Calculated properties

formula & space group & case & functional & result & measured \\
\hline
Lu2IrPd & I4/mmm & - & r²SCAN & resistivity ρ at 300 K 6.4 μΩ·cm & - \\
GeF3 & P21 & - & PBE0 & atomic volume 16.2 Å³/atom & - \\
MgNi2As & Fm-3m & - & r²SCAN & atomic volume 12.7 Å³/atom & - \\
ScNi2Cu2 & I4/mmm & - & r²SCAN & D_calc 7.52 g cm⁻³; cohesive energy per atom 4.36 eV per atom; N(EF) 0.52 per eV per atom & - \\
HgAl2S4 & Fd-3m & - & the Wannier-Mott model (on r2SCAN's masses and permittivity) & exciton Bohr radius (Wannier-Mott model) 34.1 Å; Wannier–Mott exciton Rydberg energy Ry* 0.031 eV & - \\
AlPS4 & P-42c & - & rev-vdW-DF2 & ΔHf -0.61 eV per atom & - \\
Na2ZnSnS4 & I-42m & - & r2SCAN+rVV10 & D_calc 3.58 g cm⁻³; energy above the lowest-energy combination of other phases 80 meV per atom; cohesive energy per atom 3.42 eV per atom & - \\
spinel MgRh2O4 & Fd-3m & - & r²SCAN & atomic volume 11.2 Å³/atom & volume 11.08 Å³/atom (diffraction) \\
Rb4Ag2CdTe4 & Amm2 & - & r2SCAN+rVV10 & magnetization M 0.00 μ_B/atom & - \\
BaZnSb8 & P4/nmm & wavelength: 633, thickness: 10 & PBEsol & b* (yellowness/blueness) 10; C* value in CIELAB colour space 10; solar-weighted absorptance of a planar surface 16 %; visible light transmittance of a film 10 nm thick 30 %; hyperbolic bandwidth 0.48 eV; difference in %R between polarizations (λ = 633 nm) 4 points & - \\
CaSnGe4Te6 & Cm & - & rev-vdW-DF2 & calculated band gap 0.64 eV & - \\
Ruddlesden-Popper SrLa2Al2O7 & - & - & Boltzmann equation in r2SCAN & off-diagonal share of the lattice thermal conductivity at 300 K from r2SCAN Boltzmann transport 8 %; direction-averaged lattice contribution to the thermal conductivity at 300 K from Boltzmann transport theory at the r2SCAN level 8.37 W/mK; ratio of largest to smallest principal lattice thermal conductivity at 300 K from the phonon Boltzmann equation at the r²SCAN level 1.38; smallest principal value of the lattice thermal conductivity tensor at 300 K from the Boltzmann transport equation with r²SCAN 6.66 W/mK; mean relative phonon linewidth at 300 K (BTE, r2SCAN) 2.1 %; r2SCAN lattice thermal conductivity at 300 K for a grain size of 20 nm 4.5 W/mK & - \\
Cs3Hg2F7 & I4/mmm & - & r2SCAN+rVV10 & ΔHf -2.37 eV per atom & - \\
Sr2RuH5 & I4mm & - & r²SCAN & ΔHf -0.58 eV per atom & - \\
tetragonal yttrium oxide chloride & P4/nmm & - & r²SCAN & D_calc 4.59 g cm⁻³; energy above the lowest-energy combination of other phases 17 meV per atom; cohesive energy per atom 6.18 eV per atom & - \\
CsLa3O2N2 & Cm & - & GW (G₀W₀@r2SCAN) & calculated band gap 1.95 eV & - \\